Simulation summary

Q: What does SevenNet-0+D3(BJ) (machine-learned potential) give for RbLuSe2 (R-3m, no. 166) (+3% uniaxial strain along [0001]) (remark: without LO-TO splitting)?
A: The top zone-centre optical mode is 165 cm^-1.

Task: estimate the SevenNet-l3i5 (machine-learned potential) result for SrMg (Pm-3m, no. 221).
Answer: bulk modulus K 22 GPa

Q: What does DFT-HSE06 give for Ba2MnMoO6 (I4/mmm, no. 139) (remark: not the ground state)?
A: The largest atomic spin magnetic moment is 4.197 Bohr magnetons.
Experimentally, Ba2MnMoO6 (Fm-3m) has an ordered moment of 3.87 μB (for Mn, in a non-collinear model, at 1.5 K, by neutron diffraction, on a powder).

Task: estimate the PBE+D3(BJ) result for MoSnS4 (P-6m2, no. 187) (remark: without LO-TO splitting).
Answer: top zone-centre optical mode 426 cm^-1